Calculated properties

3R-MoS₂ in R3m, No. 160, P = 0.5 GPa by PBE+D3(BJ) (remark: without LO-TO splitting) -> top zone-centre optical mode 464 cm^-1 [experiment: MoS2 (P63/mmc) at ambient pressure: highest zone-centre phonon 470 cm⁻¹ (300 K, infrared reflectivity)]
InGa3Se3S in P3m1, +2% biaxial strain in the (0001) plane by r2SCAN+rVV10 -> harmonic average of the effective mass of holes over crystal directions 0.287 m0, total energy per atom referenced to zero strain 6.918 meV atom⁻¹, mean in-plane normal stress in the tension-positive convention 2.153 GPa
WO₂, 2D sheet by PBEsol -> computed E_gap 1.43 eV
chalcopyrite CuGaTe2 in I-42d by PBEsol -> cell volume per atom 26.8 Å³/atom
α-SeBr, P = 4 GPa by rev-vdW-DF2 -> maximum first-shell Br–neighbour separation r_max 2.550 Å, volumetric strain -15.25 %
rhombohedral Na₂LiOs₂O₆ in R-3, No. 148 by AM05 -> average DOS within approximately ±0.4 eV of the Fermi level 0.425 states/eV per atom, spin polarization near the Fermi level 8.99 %, highest spin moment of any atom 0.196 μB
RbTe2Se6 in R-3m by PET-MAD-S 1.6 (machine-learned potential) -> minimum optical phonon frequency ω_min at the Γ point (imaginary modes negative) -59.16 cm^-1
orthorhombic TiCrO₂Br₂ in Pmm2, No. 25 by LDA -> average DOS within approximately ±0.2 eV of the Fermi level 0.678 states/eV per atom, spin polarization near the Fermi level 95.61 %, highest spin moment of any atom 3.140 μB
monoclinic ScGa₃O₆ in Cm, No. 8, ε_biax = +3% in the (001) plane by PBEsol -> total energy per atom referenced to zero strain 18.51 meV atom⁻¹, mean in-plane normal stress in the tension-positive convention 8.948 GPa
monoclinic PbGa₂O₄ in Cc, No. 9, ε_biax = -0.75% in the (001) plane by GLLB-SC -> harmonic average of the effective mass of holes over crystal directions 2.295 m0
rhombohedral NbBGe₂ in R3m, No. 160, P = 15 GPa by PBE -> computed E_gap 0.00 eV
monoclinic Ni₄Au₂Ge₇ in C2/m, No. 12 by PBE -> cell parameter a 13.59 Å, unit cell dimension b 3.930 Å, unit cell dimension c 8.428 Å, cell angle beta (conventional cell) 111.2 degrees